La2PTe (space group No. 166), on the lattice of La2AsTe
functional: DFT-PBEsol
remark: without LO-TO splitting
highest Γ-point phonon frequency: 239 1/cm

Al2S3 (space group No. 12), -2% biaxial strain in the (001) plane
functional: r²SCAN+D3(BJ)
unit-cell edge length a: 13.07 Å
length of lattice vector b: 3.605 Å
lattice parameter c: 9.275 Å
theoretical density: 2.304 g/cm3
mean nearest-neighbor separation: 2.202 Å
shortest S–neighbor distance in the first coordination shell: 2.160 Å
experiment: unstrained Al2S3 (wurtzite): density = 2550 kg/m³

L12 AgCu3, on the lattice of PdCu3
functional: PET-OMAD-S (machine-learned potential)
frequency of the lowest Γ-point optical mode (negative values denote imaginary frequencies): 142.2 1/cm

Al5NAs4 (space group No. 44)
functional: SCAN+rVV10
formation enthalpy: -0.63 eV/atom

Pt2Ni2Cu3Ru (space group No. 69)
functional: DFT-r2SCAN
formation enthalpy: 0.03 eV/atom

TiSnS3Se (space group No. 6), at 4 GPa
functional: PBEsol+DMFT
maximum dynamically screened moment of a d shell in the paramagnetic state: 0.038 Bohr magnetons
max. instantaneous d moment: 1.434 Bohr magnetons
quasi-particle mass in units of the bare band mass: 1.027

scheelite-type CaWO4, -1.5% uniaxial strain along [001]
functional: DFT-PBEsol
volume: 12.7 Å3/atom
experiment: unstrained CaWO4 (I41/a): volume = 13.04 Å³/atom (298 K, diffraction)

TaCu2 (space group I4/mmm)
functional: DFT-PBEsol
density of states within about 0.4 eV of the Fermi energy: 0.717 states/eV per atom
shear modulus (VRH average): 52.08 GPa
VRH Young's modulus: 142.8 GPa
highest Γ-point phonon frequency of the simulation cell: 231.0 1/cm
ħω_p (directional average): 7.312 eV
ab-plane unscreened plasma frequency: 7.845 eV

ordered Sn0.875Si0.125 (space group No. 160)
functional: DFT-PBEsol
calculated Eg: 0.00 eV

Lu3ScC2F4 (space group No. 8)
functional: HSE06+D3(BJ)
remark: doubtful
direction-averaged hole mass mh (harmonic mean): 0.873 m_e

SrSnF6 (space group No. 166)
functional: DFT-PBEsol
frequency of the lowest Γ-point optical mode (negative values denote imaginary frequencies): -67.25 1/cm

GdLiO2 (space group No. 166)
functional: SevenNet-0 (machine-learned potential)
remark: without LO-TO splitting
highest Γ-point phonon frequency: 786 1/cm

ReMo3Se8 (space group No. 187)
functional: r²SCAN+D3(BJ)
formation enthalpy: -0.59 eV/atom

TiVMo2O6 (space group No. 146), +1.2% biaxial strain in the (0001) plane
functional: DFT-r2SCAN
remark: doubtful
ε⊥ (normal to the (0001) plane): -1.418 %

Cd3Zn2S3Se2 (space group No. 160)
functional: r²SCAN+D3(BJ)-ATM
electron band mass: 0.14 m_e

ZrMoN (space group No. 129)
functional: DFT-PBEsol
density of states within about 0.2 eV of the Fermi energy: 0.424 states/eV per atom
shear modulus (VRH average): 146.2 GPa
VRH Young's modulus: 370.0 GPa
c11: 470.7 GPa
c12: 163.6 GPa
c13: 152.7 GPa

Zr2TiNb6 (space group No. 69), at 9 GPa
functional: DFT-r2SCAN
unit-cell edge length a: 4.644 Å
length of lattice vector b: 9.903 Å
lattice parameter c: 14.02 Å
theoretical density: 8.117 g/cm3
mean nearest-neighbor separation: 2.773 Å
shortest Ti–neighbor distance in the first coordination shell: 2.891 Å

3R-NbS2
functional: DFT (LDA)
density of states within about 0.2 eV of the Fermi energy: 0.881 states/eV per atom
average band velocity magnitude at EF: 2.557 10⁵ m/s

Sc4Zr2Al2ON (space group No. 139)
functional: PET-OMat-S (machine-learned potential)
c44: 59.86 GPa
ν (Hill average): 0.255
polycrystalline longitudinal sound velocity: 6.844 km s⁻¹
shear sound speed (polycrystalline): 3.924 km s⁻¹
ΘD (elastic): 502.8 K

BaAl2O4 (space group No. 40)
functional: DFT-r2SCAN
volume: 14.8 Å3/atom
experiment: BaAl2O4 (P6322): volume = 14.82 Å³/atom (diffraction)

Hg3Zn2S4Te (space group R3m)
functional: DFT-PBEsol
formation enthalpy: -0.35 eV/atom

Cu2CaSnSSe3 (space group No. 8)
functional: r²SCAN+rVV10
calculated smallest valence-to-conduction band gap at the same k-point: 0.788 eV

Ag2PdF3Br (space group Amm2)
functional: DFT-r2SCAN
calculated smallest valence-to-conduction band gap at the same k-point: 1.013 eV

In4BSb5 (space group No. 44)
functional: PET-OMAD-S (machine-learned potential)
frequency of the lowest Γ-point optical mode (negative values denote imaginary frequencies): 31.21 1/cm

HfNb5Pd2 (space group No. 71), +1% biaxial strain in the (100) plane
functional: DFT-PBEsol
frequency of the lowest Γ-point optical mode (negative values denote imaginary frequencies): 55.52 1/cm

TiNi2P2 (space group No. 139), on the lattice of ScNi2P2
functional: DFT-r2SCAN
mean nearest-neighbor separation: 2.338 Å
mean Ti-site bond distance (CN = 16): 2.915 Å

NiSc (space group No. 221)
functional: PET-OMAD-S (machine-learned potential)
shear modulus (VRH average): 46.70 GPa
VRH Young's modulus: 122.8 GPa
c11: 160.4 GPa
c12: 85.93 GPa
c44: 54.32 GPa
highest Γ-point phonon frequency of the simulation cell: 256.9 1/cm

Au2CuAl (space group No. 123)
functional: LAK
formation enthalpy: -0.16 eV/atom

BeZnTe2 (space group No. 115), +1.5% uniaxial strain along [001]
functional: DSH
calculated Eg: 2.75 eV

Ti4AlSiN2 (space group No. 187)
functional: DFT-r2SCAN
formation enthalpy: -1.31 eV/atom

Mn2Fe2PdNi (space group No. 10)
functional: DFT-r2SCAN
density of states within about 0.2 eV of the Fermi energy: 0.693 states/eV per atom
spin polarization near EF: -56.81 %
largest on-site spin moment: 3.679 Bohr magnetons

NbPd2Al (space group P4/mmm), at 8 GPa
functional: HISS
volume: 14.4 Å3/atom